crystal & space group & case & method & result & measured \\
\hline
AlCuSiSe₄ & C2 & magnesium-for-copper substitution (Mg_{Cu}), 1 out of 6 & MACE-MPA-0 (machine-learned potential) & substitutional energy -1.54 eV & - \\
CrBr3 & R-3 & - & GGA-PBE & net magnetization 0.75 μ_B/atom & saturation moment per atom = 0.769 μB (rhombohedral layered, single crystal, 2 K, SQUID magnetometry) \\